RaPb5S6 in C2/m was studied in r2SCAN+rVV10, where its formation energy from the elements equals -0.93 eV per atom.

Within r2SCAN, Ba7Al3N2 in P2/m is found to have a formation energy from the elements of -0.33 eV per atom.

TaNiTe2 in P21/c was studied in r2SCAN+rVV10, where its formation energy from the elements equals -0.42 eV per atom.

Within r2SCAN, SrIrF6 in P-1 is found to have a formation energy from the elements of -2.68 eV per atom.

Within r2SCAN, Fe2Rh3Cu in P4/mmm is found to have a formation energy from the elements of -0.18 eV per atom.

Mn3Ni12Ge in P4/mmm was studied in r2SCAN, where its formation energy from the elements equals -0.21 eV per atom.

Within r2SCAN, HfV2Pd8 in C2/m is found to have a formation energy from the elements of -0.45 eV per atom.

Within r2SCAN+rVV10, BaAm2S4 in Pnma is found to have a formation energy from the elements of -2.17 eV per atom.

Within r2SCAN, SrSc2Ni3 in P4/mmm is found to have a formation energy from the elements of -0.22 eV per atom.

Measurements on NiSe2 (Pa-3) find a formation enthalpy of -109 kJ/mol (give or take 0.044, at 298 K). Within r2SCAN+rVV10, NiSe2 in P-3m1 is found to have a formation energy from the elements of -0.34 eV per atom.

Within r2SCAN, Na6Nb8O15(PO4)5 in R32 is found to have a formation energy from the elements of -2.70 eV per atom.

Within r2SCAN, TiVP2 in P-3m1 is found to have a formation energy from the elements of -1.07 eV per atom.

Within r2SCAN, WFe2Ni9 in P4/mmm is found to have a formation energy from the elements of -0.07 eV per atom.

Within r2SCAN+rVV10, NaAgNpSe3 in Cmcm is found to have a formation energy from the elements of -1.20 eV per atom.

YAuOSe in Cmme was studied in r2SCAN, where its formation energy from the elements equals -2.11 eV per atom.

CuCdPdO4 in Imma was studied in r2SCAN+U, where its formation energy from the elements equals -0.89 eV per atom.

C7H14N4O3 in P-1 was studied in r2SCAN+rVV10, where its formation energy from the elements equals -0.43 eV per atom.

Ba2Sb4SiS10 in P42/mbc was studied in r2SCAN+rVV10, where its formation energy from the elements equals -0.98 eV per atom.

Within r2SCAN, PbLaO2Cl in P21/m is found to have a formation energy from the elements of -2.58 eV per atom.

Within r2SCAN, Mg4RhAg2 in R-3m is found to have a formation energy from the elements of -0.24 eV per atom.

PuHfF6 in Fm-3m was studied in r2SCAN, where its formation energy from the elements equals -3.84 eV per atom.

Within r2SCAN+rVV10, C3H10CaCl2N2O4 in P-1 is found to have a formation energy from the elements of -1.01 eV per atom.

Within r2SCAN, La2Au3Al6 in P-62m is found to have a formation energy from the elements of -0.68 eV per atom.

Within r2SCAN, AgMgVO4 in I-4 is found to have a formation energy from the elements of -2.18 eV per atom.

Within r2SCAN, NiRuAs4 in P2/m is found to have a formation energy from the elements of -0.32 eV per atom.

BaSrCa2Au4 in R-3m was studied in r2SCAN, where its formation energy from the elements equals -0.75 eV per atom.

Within r2SCAN, Ba3Ag4In2 in C2/m is found to have a formation energy from the elements of -0.34 eV per atom.

Within r2SCAN, SrW2Si2C in P4/mmm is found to have a formation energy from the elements of -0.23 eV per atom.

Within r2SCAN, CaAsO3 in P1 is found to have a formation energy from the elements of -2.19 eV per atom.

Within r2SCAN, Ba3CaPd8 in R3m is found to have a formation energy from the elements of -0.64 eV per atom.

Cs2CeInBr6 in Pmmn was studied in r2SCAN+U, where its formation energy from the elements equals -1.87 eV per atom.

Within r2SCAN, MgZn3W4O16 in P2 is found to have a formation energy from the elements of -2.27 eV per atom.